First-principles data

MACE-MPA-0 (machine-learned potential) run on Pb4Cd2Se4TeS (Amm2) finished: volume = 29 Å³ per atom
rev-vdW-DF2 run on ordered W0.25Mo0.75Se0.25Te1.75, 2D form finished: formation energy = -0.1 eV per atom
RPBE run on BiOI, sheet, +3% uniaxial strain along a shortest lattice vector, other dimensions held finished: calculated smallest direct gap = 1.898 eV
PBE0 run on trigonal ordered Ga0.75Al0.25As (#156) finished: calculated band gap = 2.0 eV; vs measured: Ga0.75Al0.25As (alloy, F-43m): band gap = 1.81 eV (film, 300 K, direct, reflectivity)
PET-MAD-S 1.6+D3(BJ) (machine-learned potential) run on tetragonal InZn2CuSe4 (#121) (remark: without LO-TO splitting) finished: highest zone-center phonon = 221 cm⁻¹
DFT-PBEsol run on Co2PdPtCu4 (P4mm) finished: magnetic moment = 0.5 μB per atom
DFT-PBEsol run on C15 Au2Na, at 2.5 GPa finished: density of states within about 0.2 eV of the Fermi level = 0.225 states/eV per atom, shear modulus (Hill average) = 35.91 GPa, Young's modulus (Hill average) = 96.27 GPa, elastic constant C11 = 133.4 GPa, elastic constant C12 = 83.93 GPa, elastic constant C44 = 46.09 GPa
DFT-PBEsol run on rock-salt InN (#225) finished: longitudinal speed of sound in a polycrystal = 6.104 km/s, transverse speed of sound in a polycrystal = 3.497 km/s, elastic Debye temperature = 498.5 K; vs measured: InN (P63mc): Debye temperature = 660 K (calorimetric, fit over narrow temperature range, heat capacity Debye fit)
DFT-PBEsol run on cubic IrS2 (#205) finished: calculated band gap = 0.0 eV; vs measured: IrS2 (Pnma): optical gap = 0.9 eV (300 K, direct)
DFT (LDA) run on CeFeCoP2 (I-4m2) finished: volume = 14 Å³ per atom
PBE+D3(BJ) run on tetragonal BiCuO2 (#99) finished: density = 8.918 g/cm³, mean distance to the nearest neighbour = 2.120 Å, lattice constant a = 4.061 Å, lattice constant c = 3.439 Å, mean distance from the Cu site to its 4 nearest neighbours = 2.053 Å
PET-OMAD-S (machine-learned potential) run on InScO3 (C2/m) finished: volume = 13 Å³ per atom
SevenNet-l3i5 (machine-learned potential) run on rhombohedral AlTiLaScO6 (#146) finished: shear modulus (Hill average) = 64.60 GPa, Young's modulus (Hill average) = 170.9 GPa, elastic constant C11 = 278.9 GPa, elastic constant C12 = 141.5 GPa, elastic constant C13 = 98.25 GPa, elastic constant C33 = 228.3 GPa
PW91 run on orthorhombic MnCrO4 (#65) (remark: doubtful: it includes the strain energy of another functional's geometry) finished: formation energy = -1.8 eV per atom
DFT-PBEsol run on rhombohedral AgAsS2 (#148), (0001) plane strained biaxially by +2% finished: lattice constant a = 14.02 Å, lattice constant c = 8.713 Å, density = 4.978 g/cm³, mean distance to the nearest neighbour = 2.340 Å, shortest distance from Ag to its first shell of neighbours = 2.538 Å, longest distance from Ag to its first shell of neighbours = 2.740 Å; vs measured: unstrained AgAsS2 (trechmannite, R-3): a = 13.98, c = 9.12 Å (single crystal), density = 4.7 g/cm³
DFT-PBE run on rock-salt MgSe (#225), +1.5% [110] uniaxial strain, lateral dimensions fixed finished: calculated band gap = 1.6 eV; vs measured: unstrained MgSe (zinc blende, F-43m): band gap = 4.05 eV (300 K)
DFT-PBEsol run on tetragonal Al4Co (#87), +0.8% [001] uniaxial strain finished: volume = 14 Å³ per atom
DFT-PBEsol run on moissanite-6H (SiC) finished: lattice constant a = 3.079 Å, lattice constant c = 15.11 Å, density = 3.221 g/cm³, mean distance to the nearest neighbour = 1.885 Å; vs measured: a = 3.086, c = 15.117 Å (6H, 298 K), density = 3.2 g/cm³ (α (6H))
HSE06@PBE run on monoclinic ordered Ge1.5Si1.5N4 (#5), (100) plane strained biaxially by -3% finished: calculated smallest direct gap = 4.617 eV
DFT (r2SCAN) run on PdNi7Ge4Si4 (Pm) finished: density of states within about 0.4 eV of the Fermi level = 0.287 states/eV per atom
DFT-PBEsol run on cubic SnCoCuAg (#216), at 5 GPa (remark: doubtful) finished: largest spin moment on one atom = 0.002 μB
DFT (LDA) run on orthorhombic Ge2N2O (#36), (001) plane strained biaxially by +3% finished: energy relative to the unstrained cell = 14.61 meV/atom, mean in-plane stress, positive in tension = 5.980 GPa
DFT (LDA) run on ZrFe6Ge6 (P6/mmm), spins alternating (0001) planes finished: magnetic moment = 0.0 μB per atom
PET-MAD-S 1.6 (machine-learned potential) run on PtZnSeTe (P4/mmm) finished: volume = 20 Å³ per atom
EAM (force field) run on orthorhombic Ni3Pt3Pd2 (#47) finished: shear modulus (Hill average) = 60.96 GPa, Young's modulus (Hill average) = 167.3 GPa
DFT-PBEsol run on orthorhombic Ga3PAs2 (#25), (100) plane strained biaxially by +3% finished: energy relative to the unstrained cell = 17.80 meV/atom, mean in-plane stress, positive in tension = 4.417 GPa
DFT-PBE run on cubic TaC, -1.5% [001] uniaxial strain finished: volume = 11 Å³ per atom; vs measured: unstrained TaC (Fm-3m): volume = 11.04 Å³/atom (diffraction)
hybrid DFT (HSE06) run on rhombohedral Bi2SSeTe (#160) finished: calculated band gap = 1.3 eV
DFT-PBE run on orthorhombic VMnCoS4 (#74) finished: density = 4.067 g/cm³, mean distance to the nearest neighbour = 2.310 Å, lattice constant a = 6.952 Å, lattice constant b = 7.014 Å, lattice constant c = 9.817 Å, mean distance from the V site to its 4 nearest neighbours = 2.284 Å
PET-MAD-S 1.6 (machine-learned potential) run on rhombohedral CoPdOS (#160), (11-20) plane strained biaxially by -2% finished: volume = 12 Å³ per atom
PET-OMat-S (machine-learned potential) run on rhombohedral KO3Br (#160) finished: volume = 19 Å³ per atom; vs measured: volume = 16.95 Å³/atom (diffraction)
MACE-MPA-0 (machine-learned potential) run on cubic GaAs (#225), in the InAs lattice finished: shear modulus (Hill average) = 15.56 GPa, Young's modulus (Hill average) = 37.61 GPa, elastic constant C11 = 42.93 GPa, elastic constant C12 = 10.83 GPa, elastic constant C44 = 15.24 GPa, Poisson's ratio (Hill average) = 0.209; vs measured: unstrained GaAs (F-43m): shear modulus = 48.7 GPa, Young's modulus = 118 GPa, Poisson's ratio = 0.25